hybrid DFT (HSE06) gives GaBAs2 (R3m) (at 7.5 GPa) (remark: without LO-TO splitting) a maximum zone-center phonon frequency (no LO-TO splitting) of 700 cm-1. DFT-PBEsol predicts that calcium bismuthide (Ca3Bi2) (P-3m1) has a maximum zone-centre vibrational frequency of the computational cell of 172.9 cm-1. SevenNet-l3i5 (machine-learned potential) predicts that BaSrPd2Ge6 (Amm2) has a cell volume per atom of 22 Å3/atom. MACE-MPA-0 (machine-learned potential) gives strontium orthosilicate (Sr2SiO4) (P21/m) a min. optical phonon freq. at Γ (imag. as negative) of -45.51 cm-1. DFT (r2SCAN) predicts that GaAlIn2B2As6 (P1) (remark: without LO-TO splitting) has a maximum zone-center phonon frequency (no LO-TO splitting) of 610 cm-1. HSE06+D3 gives beta-GaS (P63/mmc) (+1.2% shear strain between [1-100] and [0001]) a calculated smallest direct gap of 2.816 eV, an energy difference ΔE with respect to the unstrained lattice of 0.058 meV/atom and a stress in shear of 0.071 GPa. In the lab, unstrained GaS (P63/mmc) shows a smallest direct gap of 2.92 eV (modulated reflectance at room temperature). SevenNet-l3i5 (machine-learned potential) gives PtIr2 (Immm) a cell volume per atom of 15 Å3/atom. PET-OMAD-S (machine-learned potential) gives LaLuPS (R3m) a cell volume per atom of 23 Å3/atom.